Task: estimate the r2SCAN result for YTa₂Ni₉ (space group R3̄m, no. 166).
Answer: B0 206 GPa

Task: estimate the rev-vdW-DF2 result for BNI (space group P2₁/c, no. 14).
Answer: ΔEf -0.89 eV per atom

Q: What does r2SCAN+rVV10 give for Ac₆NiI₁₀ (space group P1̄, no. 2)?
A: The volume per atom is 45.1 Å^3/atom.

Q: What does r2SCAN give for TaMnCo₂B₆ (space group Amm2, no. 38) (no spin)?
A: The shear modulus is 162 GPa and the Young's modulus of elasticity is 413 GPa.

Task: estimate the r2SCAN result for MnAlSi (space group P4/nmm, no. 129).
Answer: magnetization M 0.00 μB per atom

Q: What does PBE give for CsAg (space group Pm3̄m, no. 221)?
A: The density is 4.29 g/cm^3, the crystal binding energy relative to isolated atoms is 1.56 eV per atom and the N(EF) is 0.04 per eV per atom.

Task: estimate the r2SCAN+rVV10 result for BiAuOI₂ (space group Cmme, no. 67).
Answer: magnetization M 0.00 μB per atom

Q: What does PBE give for Heusler LaAu₂In (space group Fm3̄m, no. 225)?
A: The density is 11.29 g/cm^3, the energy relative to competing phases is -44 meV per atom, the crystal binding energy relative to isolated atoms is 3.87 eV per atom and the N(EF) is 0.49 per eV per atom.

Task: estimate the r2SCAN result for La₂Ti₂O₃Se₂ (space group I4/mmm, no. 139).
Answer: magnetization M 0.00 μB per atom

Task: estimate the r2SCAN+U result for Ca4Mn4ScO11 (space group P1).
Answer: magnetization M 0.00 μB per atom

Task: estimate the r2SCAN+U+rVV10 result for ordered W₀.₅Mo₀.₅Br₂Cl (space group C2/m, no. 12).
Answer: volume per atom 28.4 Å^3/atom

Task: estimate the r2SCAN result for RuBeGe (space group Pnma, no. 62).
Answer: ΔEf -0.26 eV per atom

Task: estimate the r2SCAN+U result for Co₄O₃(AsO₄)₂ (space group P1̄, no. 2).
Answer: ΔEf -1.26 eV per atom

Task: estimate the r2SCANh result for BaLu2ZnO5 (space group Immm).
Answer: calculated minimum vertical gap between the valence and conduction bands 4.26 eV and density 8.76 g/cm^3

Task: estimate the r2SCAN+rVV10 result for Ag₃VS₄ (space group P4₂/n, no. 86).
Answer: volume per atom 22.4 Å^3/atom

Task: estimate the r2SCAN+U result for Na5Fe3O8 (space group Cmm2).
Answer: ΔEf -1.63 eV per atom

As measured, CeNi2 (Fd-3m) has a volume of 15.71 Å³/atom (diffraction).
Q: What does PBE give for CeNi₂ (space group Imma, no. 74)?
A: The volume per atom is 17.2 Å^3/atom.

Task: estimate the PBEsol result for ThIr2P2 (space group P4/nmm).
Answer: density 13.66 g/cm^3 and N(EF) 0.46 per eV per atom

Task: estimate the r2SCAN result for La₂PdGe₆ (space group Cm, no. 8).
Answer: ΔEf -0.59 eV per atom

Q: What does r2SCAN give for VNi₄As₂ (space group P4₂/mnm, no. 136)?
A: The excess volume of the spin-polarised over the non-spin-polarised state is 2.89 % and the ΣM is 1.05 %.

Task: estimate the r2SCAN result for BaMnN₂ (space group Cmce, no. 64).
Answer: ΔEf -0.82 eV per atom

Q: What does r2SCAN+rVV10 give for SrSe₁₁O₂₃ (space group Pc, no. 7)?
A: The volume per atom is 14.6 Å^3/atom.

Q: What does r2SCAN give for Rh3TlPbTe2 (space group R-3m)?
A: The ΔEf is -0.20 eV per atom.

Task: estimate the r2SCAN+rVV10 result for InAlTe2 (space group I4cm).
Answer: shear modulus 17 GPa and Young's modulus of elasticity 42 GPa

Q: What does r2SCAN give for GdMg₆Pt₃ (space group P6₃/m, no. 176)?
A: The magnetization M is 0.00 μB per atom.

Task: estimate the r2SCAN+rVV10 result for BaCd2P2 (space group P-3m1).
Answer: magnetization M 0.00 μB per atom

Q: What does r2SCAN give for Sr5Ca2Al7 (space group R-3m)?
A: The ΔEf is -0.22 eV per atom.

Task: estimate the r2SCAN+rVV10 result for Re₃SbTe₃ (space group P1̄, no. 2).
Answer: density 10.28 g/cm^3 and crystal binding energy relative to isolated atoms 4.94 eV per atom

Task: estimate the r2SCAN result for SrOsB (space group P4/nmm, no. 129).
Answer: volume per atom 24.1 Å^3/atom

Q: What does PBE give for PrZn₂ (space group Fd3̄m, no. 227)?
A: The density is 7.18 g/cm^3, the energy relative to competing phases is 46 meV per atom and the N(EF) is 0.48 per eV per atom.

Task: estimate the r2SCAN result for infinite-layer barium cuprate.
Answer: magnetization M 0.00 μB per atom

Task: estimate the PBEsol result for Fe₂TaIn (space group Fm3̄m, no. 225).
Answer: volume per atom 13.8 Å^3/atom